Computed values

Li2TlGaSe4 (space group I-4) was studied in RS-DDH, where its calculated width of the largest electronic gap close to E_F equals 2.393 eV and its calculated energy gap between occupied and unoccupied states equals 2.393 eV.
Neutral Vac_V in VMoF6 (space group No. 148) (supercell size: 32 atoms) was studied in r²SCANh, where its calculated width of the largest electronic gap close to E_F equals 1.223 eV, its calculated energy gap between occupied and unoccupied states equals 1.223 eV, its net spin magnetisation per cell equals 15 Bohr magnetons and its maximum spin magnetic moment on a single atom equals 1.972 Bohr magnetons.
Al substituting for Si in BeSiSb2 (space group I-42d) (1 in 8) was studied in rSCAN, where its calculated width of the largest electronic gap close to E_F equals 0.550 eV and its calculated energy gap between occupied and unoccupied states equals 0.000 eV.
Within HSE06 hybrid DFT, Li substituting for Ge in HfGeO4 (space group I41/a) (1 in 8) is found to have a calculated width of the largest electronic gap close to E_F of 4.137 eV, a calculated energy gap between occupied and unoccupied states of 0.352 eV, a net spin magnetisation per cell of 3 Bohr magnetons and a maximum spin magnetic moment on a single atom of 0.573 Bohr magnetons.
Within HSE06 hybrid DFT, a neutral Cd vacancy (site 2 of 4) in CdZnO2 (space group Cm) (32-atom cell) is found to have a calculated width of the largest electronic gap close to E_F of 0.754 eV, a calculated energy gap between occupied and unoccupied states of 0.169 eV, a net spin magnetisation per cell of 2 Bohr magnetons and a maximum spin magnetic moment on a single atom of 0.542 Bohr magnetons.
Cr_Al (4-fold site) in Bi2Al4O9 (space group No. 55) (site fraction 1/8) was studied in DFT (PBEsol) (remark: doubtful), where its calculated width of the largest electronic gap close to E_F equals 1.225 eV.
Within evGW@r²SCAN, neutral V_Si (3-fold site) in Si6C5Ge (space group No. 21) (supercell size: 48 atoms) is found to have a calculated width of the largest electronic gap close to E_F of 1.186 eV and a calculated energy gap between occupied and unoccupied states of 1.186 eV.
SrGa2Te4 (space group No. 66) was studied in r2SCAN meta-GGA, where its calculated width of the largest electronic gap close to E_F equals 0.778 eV and its calculated energy gap between occupied and unoccupied states equals 0.778 eV. Measurements on SrGa2Te4 (I4/mcm) find a band gap of 0.93 eV (powder, 295 K, diffuse reflectance).